First-principles data

## Cs2ZrCl6 in Fm-3m
DFT-HSE06 results
calculated band gap: 5.0 eV
experimental value: Cs2ZrCl6 (Fm-3m): optical gap = 4.77 eV (nanostructure, UV-visible absorption onset)

## defect stannite zinc selenogallate
DFT-r2SCAN results
volume: 24 Å³/atom